At the rigid-ion Morse (force field) level, lithium metagermanate (No. 36) shows an average volume per atom of 11 Å3/atom. Experimentally, Li2GeO3 (Cmc21) has a volume of 10.66 Å³/atom (diffraction).
At the r²SCAN+SOC level, delta′-NbN (P63/mmc) shows an average volume per atom of 11 Å3/atom. In the lab, it shows a volume of 10.55 Å³/atom (diffraction).
According to DFT-PBEsol, Fe3Co3Pt2 (Pmmm) (+1.5% uniaxial strain along [100]) has a largest Pt–ligand distance in the first coordination shell of 2.599 angstrom.
According to DFT-PBE, GeNi₂Si (No. 31) has a cell parameter a of 3.402 angstrom, a unit-cell edge length b of 5.331 angstrom, a length of lattice vector c of 5.723 angstrom, a density ρ of 6.979 g/cm3, an avg. NN distance r_NN of 2.322 angstrom and a min. Ni–1NN distance of 2.280 angstrom.
At the DFT-PBE level, face-centered cubic ruthenium shows a C44 of 248.1 GPa, an isotropic Poisson ratio (VRH) of 0.248, a longitudinal wave velocity of the polycrystalline aggregate of 6.783 km/s, a polycrystalline transverse sound velocity of 3.927 km/s and a Θ_D (elastic) of 542.0 K. Measurements on Ru (A3, P63/mmc) find a Debye temperature of 580 K. Measurements on Ru (P63/mmc) find a transverse speed of sound of 3668 m/s (polycrystal, 293 K). Measurements on Ru (hcp, P63/mmc) find a Poisson's ratio of 0.25 and a longitudinal speed of sound of 6530 m/s (293 K).
At the DFT (LDA) level, Sc2TaNbO8 (P2) (-1.2% uniaxial strain along [100]) (remark: doubtful) shows a hole eff. mass (directional harmonic avg.) of 2.671 m₀.
According to DFT (r2SCAN), GeO₄Si (No. 113) (in the SnSiO₄ lattice) has a theoretical E_gap of 1.4 eV.
At the AM05 level, GaSi (No. 119) shows a N(E) within ~0.2 eV of E_F of 0.415 states/eV per atom and an average band velocity magnitude at E_F of 11.94 10⁵ m/s.
At the DFT (LDA) level, MoS₂Se₂Ti (No. 187) (-3% equibiaxial strain in (0001)) shows a N(E) within ~0.2 eV of E_F of 0.307 states/eV per atom.
According to DFT-PBE, Mg₃S₅Zn₂ (No. 71) (-2% [010] uniaxial strain) has an average volume per atom of 17 Å3/atom.
According to r²SCAN+D3(BJ), AsBGaN (No. 187) (in the GaBNP lattice) has an avg. NN distance r_NN of 1.839 angstrom and an average distance from the As site to its 3 nearest neighbors of 1.839 angstrom.
According to MACE-MPA-0 (machine-learned potential), O₁₀Ta₃V (No. 6) has a lowest optical-branch frequency at the BZ center (negative for an imaginary mode) of -543.8 cm⁻¹.